First-principles data

PtCd2 in Fm-3m, on the lattice of PtGa2 | MACE-MPA-0 (machine-learned potential) | v_L (polycrystal) 4.599 km s⁻¹ | shear sound speed (polycrystalline) 1.069 km s⁻¹ | Debye temperature derived from elastic moduli 138.6 K
tetragonal AgGaS2 | DFT-r2SCAN | E_f -0.6 eV per atom; vs lab value: formation enthalpy -0.7846 eV/atom (298 K, EMF)
barium tantalum ruthenium oxide (Ba3TaRu2O9) in No. 123 | SevenNet-l3i5 (machine-learned potential) (remark: not the ground state) | C44 67.80 GPa
bismuth aluminum oxide (BiAlO3) in No. 160, (0001) in-plane biaxial strain of -1.2% | MACE-MPA-0 (machine-learned potential) | cell volume per atom 11 Å³ per atom
barium bismuth niobium oxide (Ba2BiNbO6) in No. 123, at 6 GPa | DFT-PBEsol | computed band gap 0.0 eV; vs lab value: Ba2BiNbO6 (double perovskite, R-3): band gap 2.8 eV (film, 300 K, UV-vis-NIR absorption)
CoMo in Pm-3m, on the lattice of WMo | optB88-vdW | average DOS within approximately ±0.2 eV of the Fermi level 1.421 states/eV per atom | spin polarisation of the electronic states near the Fermi level -6.15 % | maximum atom-resolved spin moment 1.667 μ_B
Fe2CoNi in P4/mmm, +1% uniaxial strain along [001] | EAM (force field) (remark: doubtful: it relaxed to a cell whose proportions differ from the given one's by over 8%) | cell volume per atom 11 Å³ per atom
Nd2CuO4 in I4/mmm, +3% uniaxial strain along [100] | DFT-PBEsol | average DOS within approximately ±0.2 eV of the Fermi level 1.634 states/eV per atom | spin polarisation of the electronic states near the Fermi level 95.30 % | maximum atom-resolved spin moment 2.721 μ_B | E_strain 6.432 meV per atom | uniaxial stress (tension positive) 5.437 GPa; vs lab value: Nd2CuO4 (I4/mmm): ordered moment 1.3 μB (for Nd, roughly, at 0.4 K, by neutron scattering, on a single crystal)